Computed values

[WC] monoclinic PtCd2Ag2 (Cm): theoretical band-gap energy = 0.00 eV
[DFT (LDA)] V7Ge (Pm-3), Al substituting for Ge, 1 in 4: density of states within about 0.4 eV of the Fermi energy = 1.119 states/eV per atom
[r2SCAN+rVV10] tetragonal CoPtNi2Al2 (P4mm), Cu at the Co position (CuCo), 1/4 substitution (remark: doubtful: it includes the strain energy of another functional's geometry): substitution energy = -0.02 eV
[DFT-r2SCAN] monoclinic RuBiAs (P21/c): a-axis length = 6.481 Å, b-axis lattice constant = 6.460 Å, c = 6.551 Å, calculated density = 10.04 g/cm^3, average nearest-neighbor distance = 2.515 Å, interaxial angle β in the conventional cell = 111.7 °
[HISS] trigonal SrNiTeO6(11-20) surface (P312), 7.5 Å thick (remark: doubtful: the cells may be in different spin or electronic states, so their differences needn't come from the stated change): theoretical minimum direct band gap = 2.843 eV
[DFT-r2SCAN] monoclinic Sc2TiZnN (P2/m), In at the Zn position (InZn), 1/6 substitution: a-axis length = 4.149 Å, b-axis lattice constant = 4.370 Å, c = 4.370 Å, average bond length at the dopant site (12 nearest neighbors) = 3.075 Å, relative change in mean atomic volume = 0.920 %
[DFT-HSE06] orthorhombic ScPdIn2 (Cmcm) (remark: doubtful: it includes the strain energy of another functional's geometry): E_f = -0.70 eV per atom
[DFT-HSE06] trigonal In2AlN3(11-20) surface (P-3m1), 9.4 Å thick: theoretical minimum direct band gap = 0.226 eV
[DFT-r2SCAN] tetragonal RuRhNiAl3 (P4mm): density of states within about 0.4 eV of the Fermi energy = 0.289 states/eV per atom
[DD-RSH-CAM] triclinic NaAuI4O12 (P1): theoretical largest energy gap near the Fermi level = 5.142 eV, theoretical HOMO-LUMO gap = 5.142 eV [experimental value: band gap = 2.6 eV]
[DFT-PBEsol] orthorhombic InAl2As3(1 0 0) surface (Pmn21), 6.2 Å thick: IP = 5.28 eV
[DFT-r2SCAN] orthorhombic Ba2AgIn7 (C222), Mg at the In position (MgIn) (site 1 of 5), 1/21 substitution: a-axis length = 6.955 Å, b-axis lattice constant = 6.965 Å, c = 12.09 Å, average bond length at the dopant site (4 nearest neighbors) = 2.863 Å, relative change in mean atomic volume = -0.107 %